DFT results

We ran GGA-PBEsol on Cs2SiAs2 (Ibam, No. 72) and found that its volume is 34.7 A^3/atom. When it is measured, the volume is 35.06 Å³/atom (diffraction). When silicon carbide (Pnnm, No. 58) (under an applied pressure of 3 GPa) is calculated with Tersoff (force field), the volume is 10.3 A^3/atom. Measurements on SiC (R3m) at ambient pressure find a volume of 10.35 Å³/atom (diffraction). We ran MS2 on LiRuGa2 (Fm-3m, No. 225) and found that its volume is 13.5 A^3/atom. In the lab, it shows a volume of 14.03 Å³/atom (diffraction). We ran GGA-PBEsol on NaYRuH6 (F-43m, No. 216) and found that its volume is 9.3 A^3/atom. We ran GGA-PBEsol on SrAu2O4 (I41/a) and found that its volume is 13.8 A^3/atom. When it is measured, the volume is 13.88 Å³/atom (diffraction). When Ga2Al5P4Sb3 (R3m, No. 160) ((11-20) plane strained biaxially by +4.5%) is calculated with GGA-PBEsol, the volume is 25.4 A^3/atom. When Ti2Al2CN (Imm2, No. 44) is calculated with GGA-PBEsol, the volume is 12.0 A^3/atom. When IST (Immm, No. 71) (under an applied pressure of 0.5 GPa) is calculated with SevenNet-0 (machine-learned potential), the volume is 30.0 A^3/atom.